## AuAg$_3$In$_4$ intermetallic in No. 156, +2.4% uniaxial strain along [0001]
RPBE results
average DOS within approximately ±0.2 eV of the Fermi level: 0.298 states/eV per atom

## 14H-SiC in P3m1, -1.6% biaxial strain in the (0001) plane
GFN1-xTB (tight binding) results
mean atomic volume: 11.0 Å³ per atom
lab value: unstrained SiC (P3m1): volume = 10.35 Å³/atom (diffraction)

## RhCuAl$_4$ intermetallic in No. 97, +2% uniaxial strain along [110], other dimensions held
PBE results
average DOS within approximately ±0.2 eV of the Fermi level: 0.412 states/eV per atom
ΔE vs. the undeformed cell: 3.360 meV per atom
uniaxial stress (tension positive): 3.433 GPa

## ordered Ta$_{0.5}$Nb$_{0.5}$W in No. 216, at 6 GPa
PET-OMAD-S (machine-learned potential) results
remark: without LO-TO splitting
highest Γ-point phonon frequency: 238 cm^-1

## ThAl intermetallic in No. 63
PBEsol results
mean atomic volume: 25.9 Å³ per atom

## magnesium antimonide Mg$_3$Sb$_2$ in No. 164
MACE-MPA-0+D3(BJ) (machine-learned potential) results
remark: without LO-TO splitting
highest Γ-point phonon frequency: 250 cm^-1

## lead hafnium titanium oxide Pb$_2$HfTiO$_6$ in No. 25
PBE results
ΔH$_f$: -2.43 eV atom⁻¹

## Sr2PtTeO6 in I4/m
PET-MAD-S 1.6 (machine-learned potential) results
mean atomic volume: 13.5 Å³ per atom